DFT results

PET-OMat-S (machine-learned potential) run on Pd6SbTe2 in I4mm finished: ΔH_f = -0.38 eV/atom
r2SCAN run on Co1 Ru1 Si3 W1 in Pmm2 finished: atomic volume = 14.6 Å^3/atom
rSCAN run on Co1 Nb1 O6 Pb2 in Fm-3m (remark: doubtful: the cells may be in different spin or electronic states, so their differences needn't come from the stated change) finished: atomic volume = 12.0 Å^3/atom
PBEsol run on L10 VRh, at a pressure of 6 GPa finished: D(E) averaged from about 0.2 eV below to about 0.2 eV above E_F = 1.044 states/eV per atom, Fermi-surface average of v_F = 4.569 10⁵ m/s
PBEsol run on Pb2ZrSnO6 in Pm finished: effective mass of electrons = 0.45 m₀
r2SCAN+D3(BJ) run on C16H6Cl2N4 in P21/c, at 2 GPa finished: atomic volume = 10.0 Å^3/atom; vs experiment: C16H6Cl2N4 (P21/c) at ambient pressure: volume 11.69 Å³/atom (296 K, diffraction)
HSE06+D3 run on C4H6Cl10Ge4 in P-1 finished: maximum distance from C to its first-shell neighbors = 1.097 Å
r2SCAN run on Pt3PdFe4 in P4mm finished: D(E) averaged from about 0.2 eV below to about 0.2 eV above E_F = 0.632 states/eV per atom, near-E_F spin polarization = -57.33 %, maximum local spin moment = 3.321 μ_B, orbital contribution to the magnetic moment of the most magnetic element = 0.056 μ_B
HSE06+D3 run on C7H6N2 in P21 finished: effective mass of electrons = 2.76 m₀
MVS run on C12H12Br2Cl2AuN2 in P-1 finished: D(E) averaged from about 0.4 eV below to about 0.4 eV above E_F = 0.091 states/eV per atom
mTASK run on C1 O2 in P6222 (remark: doubtful) finished: harmonic mean of the directional hole effective masses = 1.694 m₀
Stillinger-Weber (force field) run on 15R-ZnS, uniaxial strain ε = +1.5% along [0001] finished: atomic volume = 19.8 Å^3/atom; vs experiment: unstrained ZnS (15-layer polytype, R3m): volume 19.85 Å³/atom (diffraction)
r2SCAN+D3(BJ) run on S1 Sb2 Te2 in P2/m finished: strong-absorption onset (α = 10 μm⁻¹) = 0.938 eV, reflectance R at λ = 589 nm = 61.47 %, refractive index at 589 nm = 5.121, optical constant k at λ = 589 nm = 3.962, refractive index at 193 nm = 0.982, optical constant k at λ = 193 nm = 1.563
r2SCAN+rVV10+SOC run on Cu3 P2 Y1 in P-3m1 finished: atomic volume = 14.7 Å^3/atom
optB88-vdW run on F6 P1 Tl1 in R-3 (remark: doubtful: it includes the strain energy of another functional's geometry) finished: ΔH_f = -2.43 eV/atom
rVV10 run on S6 Se4 Ti4 V1 in P3m1 finished: net spin moment = 0.07 μ_B/atom
BEEF-vdW run on In1 N1 V3 in Cmcm finished: D(E) averaged from about 0.2 eV below to about 0.2 eV above E_F = 0.842 states/eV per atom
r2SCAN+D3(BJ) run on Br6 Li2 Sn1 in P-31m finished: atomic volume = 27.0 Å^3/atom
r2SCAN run on Hg1 Mg2 Se1 Te2 in C222 finished: ρ = 5.683 g/cm^3, average nearest-neighbor distance = 2.751 Å, cell length a = 4.475 Å, cell parameter along the b axis = 7.441 Å, c-axis lattice parameter = 10.24 Å, ⟨d_NN⟩ (Mg site, 4-fold coordination) = 2.746 Å
PBEsol run on Ca3 Ge1 O1 in Imma, +2% strain along [100], no Poisson relaxation finished: strain energy = 3.237 meV/atom, uniaxial tensile stress (negative in compression) = 2.485 GPa
MACE-MPA-0+D3(BJ) (machine-learned potential) run on HgZnSeTe in P1, P1 order with 58% unlike pairs finished: ΔH_f = -0.32 eV/atom
PBEsol run on Co1 Ge1 Mg1 in P4/nmm, cell parameters taken from CoGaGe finished: net spin moment = 0.09 μ_B/atom
PET-MAD-S 1.6 (machine-learned potential) run on Bi1 Th1 in P63/mmc (remark: without LO-TO splitting) finished: highest phonon wavenumber at q = 0 (without LO–TO splitting) = 123 cm⁻¹
r2SCAN run on Al1 Ni12 P3 in P4/mmm, at a pressure of 12 GPa finished: ΔV/V_0 = -4.720 %